As measured, HgO (P3221) has a = 3.577, c = 8.681 Å (diffraction). HgO (P3$_{2}$21, #154) was studied in HSE06+D3, where its length of lattice vector a equals 3.674 angstrom and its lattice constant c equals 8.855 angstrom.

An arsenic substitutional on tin (AsSn) in Ca$_{2}$Pd$_{4}$SnSi$_{3}$ (P$\bar{4}$m2, #115) (site fraction 1/4) was studied in DFT (r2SCAN), where its length of lattice vector a equals 4.234 angstrom, its lattice constant c equals 10.28 angstrom, its ⟨d$_{NN}$⟩ (dopant site, 4-fold coordination) equals 2.530 angstrom and its lattice volume change on a per-atom basis equals -0.699 %.

Within DFT (r2SCAN), Hf2CSe (R3m) is found to have a length of lattice vector a of 3.415 angstrom, a lattice constant c of 18.80 angstrom, a ρ$_{calc}$ of 11.76 g cm⁻³, an average nearest-neighbor distance of 2.409 angstrom and a smallest interatomic separation of 2.264 angstrom.

Experiment gives SnSe2 (P-3m1) a = 3.83 Å (CdI2-type layered, single crystal, HRTEM). 1T-SnSe$_{2}$ (P$\bar{3}$m1, #164) was studied in r²SCAN+rVV10, where its length of lattice vector a equals 3.830 angstrom and its lattice constant c equals 6.233 angstrom.

A nitrogen substitutional on oxygen (NO) in Hf$_{2}$O (Pnnm, #58) (site fraction 1/8) was studied in DFT (r2SCAN), where its length of lattice vector a equals 5.077 angstrom, its b equals 5.695 angstrom, its lattice constant c equals 3.165 angstrom, its ⟨d$_{NN}$⟩ (dopant site, 6-fold coordination) equals 2.237 angstrom and its lattice volume change on a per-atom basis equals 0.093 %.

Zr2Ni4GaSb (C2/m) was studied in DFT (r2SCAN), where its length of lattice vector a equals 7.159 angstrom, its b equals 4.133 angstrom, its lattice constant c equals 8.178 angstrom, its ρ$_{calc}$ equals 8.354 g cm⁻³, its average nearest-neighbor distance equals 2.531 angstrom and its average nearest-neighbor distance around Ga (CN = 6) equals 2.476 angstrom.

Y$_{2}$STe$_{2}$ (R3m, #160) was studied in r²SCAN+D3(BJ), where its length of lattice vector a equals 4.258 angstrom, its lattice constant c equals 29.85 angstrom, its ρ$_{calc}$ equals 4.943 g cm⁻³, its average nearest-neighbor distance equals 2.881 angstrom and its average nearest-neighbor distance around Te (CN = 3) equals 3.068 angstrom.

A lead substitutional on aluminum (PbAl) (site 4 of 4) in Ta$_{2}$NbAl$_{9}$ (I4/mmm, #139) (site fraction 1/36) was studied in DFT (r2SCAN), where its length of lattice vector a equals 3.856 angstrom, its lattice constant c equals 25.68 angstrom, its ⟨d$_{NN}$⟩ (dopant site, 12-fold coordination) equals 2.906 angstrom and its lattice volume change on a per-atom basis equals 1.450 %.

Mg$_{3}$Cd$_{2}$HgS$_{6}$ (Cm, #8) was studied in DFT (r2SCAN), where its length of lattice vector a equals 13.54 angstrom, its b equals 4.093 angstrom and its lattice constant c equals 11.52 angstrom.

Ti$_{2}$Ni$_{3}$Cu$_{3}$ (R32, #155) was studied in DFT (r2SCAN), where its length of lattice vector a equals 6.775 angstrom and its lattice constant c equals 7.358 angstrom.

TiGa (I4$_{1}$/amd, #141) was studied in DFT (r2SCAN), where its length of lattice vector a equals 3.681 angstrom, its lattice constant c equals 19.27 angstrom, its ρ$_{calc}$ equals 5.985 g cm⁻³, its average nearest-neighbor distance equals 2.556 angstrom and its smallest interatomic separation equals 2.482 angstrom.

Within DFT (PBEsol), a lead substitutional on gallium (PbGa) (next to 2 As and 2 P) in Ga$_{2}$AlPAs$_{2}$ (Imm2, #44) (-1% equibiaxial strain parallel to (010), a {100} plane of the underlying tetragonal lattice, Pb doping level 10%) is found to have a length of lattice vector a of 3.921 angstrom, a b of 4.060 angstrom, a lattice constant c of 16.57 angstrom, a ⟨d$_{NN}$⟩ (dopant site, 4-fold coordination) of 2.688 angstrom and a lattice volume change on a per-atom basis of 1.884 %.